Simulation summary

cubic perovskite BaIrO3 was studied in vdW-DF-cx, where its spin magnetic moment of Ir equals 0.00 Bohr magnetons.
NaNO2 [Imm2] was studied in MS2, where its stiffness matrix element C33 equals 68.7 GPa, its stiffness matrix element C44 equals 14.3 GPa and its stiffness matrix element C66 equals 10.7 GPa.
bixbyite In2O3 [Ia-3] was studied in DFT (PBEsol), where its V/N equals 13.1 A^3/atom. Experiment gives it a volume of 12.94 Å³/atom (diffraction).
DyVO4 [I41/amd] was studied in revPBE, where its bulk modulus B equals 119 GPa. When it is measured, the bulk modulus is 140 GPa (from the elastic constants).
Within HSE06 hybrid DFT, RbPSe6 [Pca21] is found to have a V/N of 31.8 A^3/atom. In the lab, RbPSe6 (Pca21) shows a volume of 28.92 Å³/atom (293 K, diffraction).
Within MS2, Li2WO4 [R-3] is found to have a formation energy per atom of -2.27 eV/atom. As measured, Li2WO4 (R-3) has a formation enthalpy of -2.3745 eV/atom (hexagonal, 298 K).
stibnite Sb2S3 [Pnma] was studied in DFT (PBE), where its V/N equals 26.6 A^3/atom. Measurements on it find a volume of 24.22 Å³/atom (128 K, diffraction).
Rb2CuVS4 [Fddd] was studied in r²SCAN+D3, where its calculated min. direct gap equals 1.75 eV.
Ni3Sn-type Sc3In was studied in r2SCAN meta-GGA, where its formation energy per atom equals -0.38 eV/atom.
WAl4 [Cm] was studied in r2SCAN meta-GGA, where its crystal cohesive energy equals 4.62 eV/atom.
kesterite Cu2ZnGeS4 [I-4] (on the r2SCAN structure) was studied in LC-ωPBE, where its calculated bandgap equals 6.74 eV. Experiment gives it a band gap of 2.25 eV (single crystal, spectroscopic ellipsometry at room temperature).
Within BLYP, SrCu2O2 [I41/amd] is found to have a V/N of 15.9 A^3/atom.
Cs2CuCl4 [Pnma] was studied in SCAN (remark: in its own antiferromagnetic order), where its total magnetic moment per atom equals 0.00 μ_B/atom. Measurements on Cs2CuCl4 (tetragonal layered, I4/mmm) find a saturation moment per atom of 0.1557 μB (in the basal plane, 2 K, SQUID magnetization).
pyrite-type OsS2 [Pa-3] was studied in rev-vdW-DF2, where its calculated bandgap equals 0.00 eV. In experiments on it, the optical gap is 2.0 eV (300 K, direct).
Within BLYP, D03 Fe3Ga [Fm-3m] is found to have a total magnetic moment per atom of 1.60 μ_B/atom.
Within revPBE+D3, B2 RuAl [Pm-3m] is found to have an a-axis lattice constant of 2.958 Å. As measured, it has a = 2.992 Å (quoted from Fleischer et al.).
Mn3O4 [I41/amd] was studied in LAK, where its bulk modulus B equals 139 GPa. Experiment gives it a bulk modulus of 137.4 GPa.
Pb3Bi(PO4)3 [Cc] was studied in r²SCAN+rVV10, where its a-axis lattice constant equals 10.351 Å, its cell parameter along the b axis equals 14.616 Å, its lattice parameter c equals 8.952 Å and its angle between the a and c axes equals 125.25 degrees.
Mn5Si3O12 garnet was studied in BEEF-vdW, where its total magnetic moment per atom equals 0.15 μ_B/atom.
Within HSE06 hybrid DFT, triclinic CuWO4 is found to have a bulk modulus B of 99 GPa. Experiment gives it a bulk modulus of 139 GPa (triclinic cuproscheelite, high-pressure powder x-ray diffraction).
Within HSE06 hybrid DFT, CaTaO2N [Pmc21] is found to have an a-axis lattice constant of 7.773 Å, a cell parameter along the b axis of 5.557 Å and a lattice parameter c of 5.664 Å.
Within vdW-DF-cx, LuAg2 [I4/mmm] is found to have a V/N of 19.6 A^3/atom.
C15 SmRh2 was studied in r²SCAN+D4, where its V/N equals 17.8 A^3/atom. Experimentally, it has a volume of 17.61 Å³/atom (diffraction).
Within vdW-DF3-opt2, VOCl [Pmmn] is found to have a V/N of 15.3 A^3/atom. In experiments on it, the volume is 16.44 Å³/atom (diffraction).